Calculated properties

Sc3LaO6 (Imm2); HSEsol; computed energy band gap: 5.21 eV
Ga5H9 (I4mm), at 2 GPa; evGW0@r2SCAN; computed energy band gap: 3.89 eV
B3N2As (R32); hybrid DFT (HSE06); computed energy band gap: 1.91 eV
ordered Sn0.25Si0.75S2 (C2); hybrid DFT (HSE06); computed energy band gap: 3.52 eV
CsHI2 (I4/mcm), -1.5% axial strain in the [100] direction; WC; computed energy band gap: 3.88 eV
ZnLaMg2As3 (P63/mmc); hybrid DFT (HSE06); computed energy band gap: 1.05 eV
C4HAs5 (P21/c); HISS; computed energy band gap: 1.24 eV
PbCO3 (Pmmn), at 8 GPa; hybrid DFT (HSE06); computed energy band gap: 4.96 eV [lab value: PbCO3 (Pnma) at ambient pressure: band gap = 4.4 eV]
SnHgCu2Se4 (Fmm2); SCAN+rVV10; computed energy band gap: 0.00 eV [lab value: SnHgCu2Se4 (tetragonal, I-42m): band gap = 0.17 eV]
Cd3HgSe2Te2 (R3m); r2SCANh; computed energy band gap: 0.71 eV
AuGe4BiSb4 (P2), at 3 GPa; DFT (PBEsol); computed energy band gap: 0.00 eV
Al3Ni4W (I4/mmm), -2% axial strain in the [001] direction; hybrid DFT (HSE06); computed energy band gap: 0.00 eV
copper thiogallate (Ima2); hybrid DFT (HSE06); computed energy band gap: 0.65 eV [lab value: CuGaS2 (chalcopyrite, I-42d): band gap = 2.4 eV]
C2H2N2O (Pnma), at 1 GPa; B1WC; computed energy band gap: 5.25 eV
PbHfSn2O6 (P4mm); GW (G0W0@r2SCAN); computed energy band gap: 2.82 eV
PtZnF6 (P-31c); DFT (PBEsol); computed energy band gap: 2.08 eV